DFT results

Calculations on Ag$_2$HgGeS$_4$ in No. 82 with r2SCAN meta-GGA yield a formation energy of -0.31 eV/atom.
Calculations on Au2S in Pn-3m (at 2 GPa) with DFT (PBEsol) yield a Hill-averaged shear modulus G$_H$ of 1.32 GPa, an E$_{Hill}$ of 3.94 GPa, a C$_{11}$ of 93.82 GPa, a C$_{12}$ of 91.26 GPa and a C$_{44}$ of 1.35 GPa.
With r2SCAN meta-GGA, we obtain for NbAu2 in Immm a formation energy of -0.13 eV/atom.
In experiments on unstrained VPt3 (Pm-3m), the saturation moment per atom is 0.025 μB (4.2 K, high-field magnetization to 150 kOe). With r2SCAN meta-GGA, we obtain for VPt3 in Pm-3m (+3% uniaxial strain along [001], other dimensions held) a net magnetic moment μ of 0.34 μ_B/atom.
Calculations on Ba$_2$CuO$_3$ in No. 71 (uniaxially strained by -0.5% along [001]) with HSE06 hybrid DFT yield a density of states within about 0.2 eV of the Fermi energy of 0.088 states/eV per atom, an energy relative to the unstrained structure of 0.141 meV per atom and an axial stress under uniaxial loading (tensile positive) of -0.593 GPa.
Calculations on CaMg$_2$Au$_3$ in No. 123 with HSE06 hybrid DFT yield a calculated bandgap energy of 0.00 eV.
Calculations on Ba$_4$SrTe$_5$ in No. 166 (uniaxially strained by +3.6% along [0001]) with r2SCAN meta-GGA yield a softest optical mode frequency at q = 0 (negative if unstable) of 33.44 cm^-1.
With r2SCAN meta-GGA, we obtain for Ba$_2$La$_4$SO$_7$ in No. 160 ((0001) biaxial strain, ε = +1.5%) (remark: without LO-TO splitting) a highest phonon wavenumber at q = 0 (without LO–TO splitting) of 453 cm^-1.
With HSE06 hybrid DFT, we obtain for Ag$_{10}$PtAu in No. 69 ((100) biaxial strain, ε = +1.5%) an average volume per atom of 17.7 Å3/atom.
Calculations on W$_4$Nb$_3$Mo in No. 8 ((001) biaxial strain, ε = +0.75%) with r2SCAN meta-GGA (remark: without LO-TO splitting) yield a highest phonon wavenumber at q = 0 (without LO–TO splitting) of 276 cm^-1.
With DFT (PBEsol), we obtain for rock-salt chromium monocarbide ((110) biaxial strain, ε = -1.6%) a net magnetic moment μ of 0.26 μ_B/atom.
In experiments on TiS2 (C2/m), the volume is 39.12 Å³/atom (diffraction). With HSE06 hybrid DFT, we obtain for TiS2 in Pa-3 an average volume per atom of 17.7 Å3/atom.
Calculations on LaBiRuAlO$_6$ in No. 146 with rev-vdW-DF2 yield a net magnetic moment μ of 0.10 μ_B/atom.
Calculations on CaCd$_2$GeSi in No. 107 with OFR2 yield a calculated bandgap energy of 0.00 eV.
With r2SCAN+D3(BJ), we obtain for Sr$_2$AuP in No. 160 (remark: doubtful: it includes the strain energy of another functional's geometry) a formation energy of -1.00 eV/atom.
Calculations on MgYPt2 in Fm-3m with DFT-LDA yield an average volume per atom of 17.9 Å3/atom.